Simulation summary

- epsilon-Ni3N, neutral N self-interstitial (N_i), 24 atoms/cell: PBEsol density of states within about 0.4 eV of the Fermi level 0.601 states/eV per atom
- AgAl in #166: PBE volume 17.0 Å³ per atom; vs expt.: volume = 17.18 Å³/atom (diffraction)
- TaSi2 in #70: LDA density of states within about 0.4 eV of the Fermi level 0.308 states/eV per atom
- GeBi2Te4 in #166, neutral Ge-on-Te antisite defect (Ge_Te) (3-fold site), pure-element reservoirs, 28-atom supercell: PET-MAD-S 1.6 (machine-learned potential) (remark: doubtful: it includes the strain energy of another functional's geometry) formation energy 1.54 eV